Computed values

| compound | symmetry | system | method | remark | highest zone-center phonon [cm-1] | expt. |
|---|---|---|---|---|---|---|
| La2Ag4MgCd | P4/mmm | - | MACE-MPA-0 (machine-learned potential) | without LO-TO splitting | 154 | - |
| hawleyite (CdS) | - | under an applied pressure of 1 GPa | PBEsol | without LO-TO splitting | 240 | CdS (F-43m): highest zone-centre phonon = 246 cm⁻¹ (film, 4.1 nm, 100 K, in situ resonant Raman) |
| InGa2P3 | P3m1 | - | PET-OMAD-S+D3(BJ) (machine-learned potential) | without LO-TO splitting | 376 | - |
| GeBiSbSe4 | I-4m2 | - | PET-OMAD-S (machine-learned potential) | without LO-TO splitting | 148 | - |
| Ca3Zn2O5 | R-3m | - | rigid-ion Morse (force field) | without LO-TO splitting | 667 | - |
| LaH2 | Fm-3m | lattice parameters set to LuH2 values | r2SCAN | without LO-TO splitting | 1374 | - |
| ZrSeTe | - | sheet, on the lattice of MoSeTe | PBE | without LO-TO splitting | 286 | - |
| ordered Sc0.5Al0.5N | P4/mmm | - | PBEsol | without LO-TO splitting | 637 | - |
| SnCuPF | P4/mmm | - | PBE | without LO-TO splitting | 366 | - |
| rutile TiO2 | - | - | PW91 | without LO-TO splitting | 777 | highest zone-centre phonon = 826 cm⁻¹ (rutile, Raman) |
| Sn2SSe | - | sheet | WC | without LO-TO splitting | 269 | - |
| HfO2 | I41/amd | lattice parameters set to TiO2 values | PBE | without LO-TO splitting | 862 | unstrained HfO2 (monoclinic, P21/c): highest zone-centre phonon = 774 cm⁻¹ (highest Raman-active mode, Raman spectroscopy) |
| TaS2 | - | ultrathin sheet | PBE | without LO-TO splitting | 386 | - |
| NaNbS2 | P63/mmc | - | revPBE | without LO-TO splitting | 399 | - |
| ordered In0.5Ga0.5N | R-3m | under an applied pressure of 8 GPa | optB88-vdW | without LO-TO splitting | 573 | - |
| Sr2AgO6I | Fm-3m | - | PBE | without LO-TO splitting | 546 | - |